Computed values

At the WC level, a 2D form of HgZnBr$_{4}$ shows a computed E$_{g}$ (direct) of 2.441 eV.

At the DFT-PBEsol level, AlGa$_{3}$P$_{2}$As$_{2}$ in P$\bar{4}$m2 shows an elastic stiffness c33 of 117.9 GPa and an elastic stiffness c44 of 58.88 GPa.

At the DFT (LDA) level, Sn2GeSeTe2 in P-3m1 shows a mean atomic volume of 27.5 Å3/atom.

According to DFT-r2SCAN, Cd$_{2}$SO in P4/mmm (ε$_{biax}$ = +1% in the (110) plane) has a length of lattice vector a of 3.652 angstrom, a c-axis length of 5.084 angstrom, a crystallographic density D$_{x}$ of 6.683 g/cm3, a ⟨d$_{NN}$⟩ of 2.542 angstrom, a shortest O–X distance (X in the first shell) of 2.542 angstrom and a largest O–ligand distance in the first coordination shell of 2.607 angstrom.

According to DFT (LDA), Sn8S7Se in Fmm2 (remark: doubtful) has a computed E$_{g}$ (direct) of 0.907 eV.

At the PET-OMat-S (machine-learned potential) level, IrPd$_{3}$ in C2/c shows a Hill shear modulus of 70.75 GPa, an E$_{VRH}$ of 189.3 GPa, a ν$_{H}$ of 0.338, a polycrystalline longitudinal elastic wave velocity v$_{l}$ of 4.520 km s⁻¹, a polycrystalline shear wave velocity of 2.236 km s⁻¹ and a Debye temperature derived from elastic moduli of 302.9 K.

At the PET-OMat-S (machine-learned potential) level, MoTa in Cmmm (ε$_{biax}$ = +2.25% in the (100) plane) shows a mean atomic volume of 17.3 Å3/atom.

According to HSE06@PBE, Ca$_{2}$NF in P$\bar{3}$m1 has a computed E$_{g}$ (direct) of 2.580 eV.

According to GFN1-xTB (tight binding), Pt in Fm-3m (at 10 GPa) has a mean atomic volume of 16.5 Å3/atom. Experiment gives Pt (Fm-3m) at ambient pressure a volume of 15.08 Å³/atom (diffraction).

According to DFT-PBEsol, BaAl2HfO6 in I-42m (on the lattice of SrAl2HfO6) has a computed band-gap energy of 3.41 eV.

At the DFT-PBE level, FeMnLi$_{2}$O$_{4}$ in I$\bar{4}$m2 (uniaxial [110] strain of -1%) shows a net spin moment of 1.00 μ_B/atom.

According to DFT-PBEsol, SnHfO$_{4}$ in I4$_{1}$/a has a hole eff. mass (directional harmonic avg.) of 2.055 m₀.